DFT results

Within HSE06@PBE, rock-salt HRb [Fm-3m] is found to have a theoretical band gap of 3.82 eV. As measured, HRb (Fm-3m) has a band gap of 4.91 eV (powder, optical transmission). Within r²SCAN+D3(BJ)-ATM, Ba2O6TiZr [Pmm2] (at 6 GPa) is found to have a theoretical smallest direct gap of 3.092 eV. Within rev-vdW-DF2, NbReS2Se2 [P-6m2] is found to have a formation energy of -0.62 eV/atom. AsRu2Si [Fm-3m] was studied in PBE, where its theoretical band gap equals 0.00 eV.